Simulation summary

formula; space group; case; functional; remark; result; experiment
HfNb₅C₃N₃; P3m1; -; r2SCAN; -; electron-phonon resistivity at 300 K 71.4 μΩ·cm; -
tantalum pentoxide; C2/m; at a pressure of 3 GPa; PBEsol; -; "min. optical phonon freq. at Γ (imag. as negative) -104.5 cm-1; orientationally averaged electronic relative permittivity εr,∞ 5.438; polarization-averaged long-wavelength refractive index 2.332"; Ta2O5 (phase not stated) at ambient pressure: electronic permittivity = 4.84 (refractive index squared), refractive index = 2.24 (single crystal, at 514.5 nm)
CdGa₄Sb₄Te; R3m; -; PET-OMat-S+D3(BJ) (machine-learned potential); -; "polycrystalline shear modulus in the Voigt-Reuss-Hill approximation 23.95 GPa; VRH-averaged elastic modulus E 61.39 GPa; C11 82.60 GPa; C12 28.79 GPa; C13 26.53 GPa; C33 93.09 GPa"; -
molybdenum ditelluride; P-6m2; (0001) plane strained biaxially by +1%; HSE06; -; calculated lowest direct band-gap energy E_dir 1.455 eV; MoTe2 (P63/mmc): smallest direct gap = 1.06 eV (roughly, as the A exciton's energy, at an unstated temperature, by spectroscopic ellipsometry, on exfoliated multilayer flakes)
CaGa2As2; R-3m; -; r2SCAN; -; "polycrystalline shear modulus in the Voigt-Reuss-Hill approximation 42.91 GPa; VRH-averaged elastic modulus E 104.8 GPa; C11 129.7 GPa; C12 28.19 GPa; C13 33.23 GPa"; -
MgNiTh₂N₄; Pmm2; -; PBEsol; -; min. optical phonon freq. at Γ (imag. as negative) 72.55 cm-1; -
CoNi₅; P4/mmm; uniaxial [110] strain of +1.6%, laterally clamped; MEAM (force field); -; min. optical phonon freq. at Γ (imag. as negative) 104.8 cm-1; -
ScCdNi₄; F-43m; -; PBEsol; -; min. optical phonon freq. at Γ (imag. as negative) 129.8 cm-1; -
SrCaNI; R-3m; -; WC; -; calculated band gap Eg 2.10 eV; -
Sc₂MnAgC; P4/mmm; +0.5% strain applied along the [001] axis; PBEsol+DMFT; -; "largest paramagnetic-state d-shell local moment at long times 2.587 μB; maximum instantaneous local moment of a d shell 2.995 μB"; -
ordered Sn₀.₅Ge₀.₅Se₂; C2/m; (100) plane strained biaxially by +0.75%; BEEF-vdW; -; cell volume per atom 28.0 Å³/atom; -
HfTi₅C₃; P31m; -; HSEsol; -; calculated band gap Eg 0.00 eV; -
2H-WS2; P63/mmc; +2.25% shear strain between [11-20] and [0001]; rVV10; -; calculated lowest direct band-gap energy E_dir 1.697 eV; unstrained WS2 (P63/mmc): smallest direct gap = 1.97 eV (spectroscopic ellipsometry)
MnFeNi₄; Pmmm; -; r2SCAN; -; "lattice parameter a 2.599 Å; unit-cell edge length b 3.348 Å; cell parameter along the c axis 7.777 Å; mass density 8.480 g/cc; mean nearest-neighbour distance 2.477 Å; avg. distance from Fe to its 12 NNs 2.501 Å"; -
zinc metavanadate; C2; (100) plane strained biaxially by -1.5%; PBEsol; -; "unit-cell edge length b 3.552 Å; mass density 4.077 g/cc; mean nearest-neighbour distance 1.734 Å; smallest first-neighbour distance of oxygen 1.658 Å"; -
cassiterite (tin dioxide); -; (100) plane strained biaxially by -3.6%; r2SCAN0; -; calculated band gap Eg 4.89 eV; unstrained SnO2 (rutile, P42/mnm): band gap = 3.5 eV
Nb₂Pd; Fmmm; -; PBEsol; -; cell volume per atom 16.4 Å³/atom; -
MgSnO3; P21/m; -1.6% uniaxial strain along [010]; rigid-ion Morse (force field); -; cell volume per atom 13.0 Å³/atom; -
Ru₂PdAl₂; Fmm2; -; r2SCAN; -; "mass density 8.802 g/cc; mean nearest-neighbour distance 2.561 Å; avg. distance from Pd to its 14 NNs 2.842 Å"; -
titanium; Pm-3n; -; TM; doubtful; cell volume per atom 17.4 Å³/atom; Ti (P63/mmc): volume = 17.66 Å³/atom (diffraction)
Ba₂HfPdO₆; Fm-3m; -; DD-RSH-CAM; -; calculated lowest direct band-gap energy E_dir 3.645 eV; -
LaAgMoWO₈; I-4; -; r2SCAN; -; CBM effective mass 2.07 m_e; -
KLiCdS₂; P3m1; -; PBEsol; -; ΔEf -1.05 eV/atom; -
TiAl3-type Pd₃In; I4/mmm; uniaxial [110] strain of +2.25%, laterally clamped; PET-OMat-S (machine-learned potential); without LO-TO splitting; highest optical phonon frequency at Γ 180 cm-1; -